Computed values

compound & space group & case & lab value & method & remark & result \\
\hline
copper(I) tetrachloroaluminate & I-4, No. 82 & - & CuAlCl4 (P-42c): optical gap 4.3 eV (powder, diffuse reflectance edge) & SG4 & - & theoretical energy gap 2.87 eV \\
CaHg3F8 & Pm-3m & - & - & mBEEF & - & CaF₂–HgF₂ mixing energy (Fm-3m endmembers as reference) -0.711 meV/atom \\
L12 Pt₃Ag & - & +1.6% uniaxial strain along [001] & - & PET-OMat-S (machine-learned potential) & without LO-TO splitting & maximum zone-center phonon frequency (no LO-TO splitting) 187 1/cm \\
ZrZn5Ga & P4/mmm & - & - & SevenNet-0 (machine-learned potential) & doubtful: it relaxed to a cell whose proportions differ from the given one's by over 8% & Voigt–Reuss–Hill shear modulus 15.29 GPa; Hill-averaged Young's modulus 43.09 GPa; elastic stiffness c11 95.35 GPa; elastic stiffness c12 87.97 GPa; elastic stiffness c13 63.99 GPa; elastic stiffness c33 95.76 GPa \\
calcium manganese nitride (Ca₂MnN₂) & C2/m, No. 12 & - & - & B1WC & - & theoretical direct band gap 1.151 eV; maximum local spin moment 2.495 Bohr magnetons \\
yttrium scandium indium nitride (YScIn₂N₄) & P2/m, No. 10 & - & - & DFT-LDA & - & mean atomic volume 12.4 Å³ per atom \\
Na₂Ga₂OSe₃ & C2, No. 5 & - & - & r2SCAN meta-GGA & - & lowest ω_opt(Γ) (< 0 if imaginary) 64.43 1/cm; mean electronic dielectric constant ε_∞ 4.713; orientationally averaged refractive index in the long-wavelength limit 2.171 \\
lanthanum molybdenum nitride (LaMoN₃) & Ama2, No. 40 & - & - & SCAN+rVV10 & - & theoretical direct band gap 1.251 eV \\